Calculated properties

r2SCAN+U run on Li2CrCl2F2 (No. 43) finished: computed bandgap = 2.06 eV
r2SCAN run on vanadium ferrite (No. 44) finished: magnetic moment = 0.29 μB per atom; vs expt.: Fe2VO4 (cubic inverse spinel, Fd-3m): saturation moment per atom 0.1043 μB (powder, 77 K, magnetometry)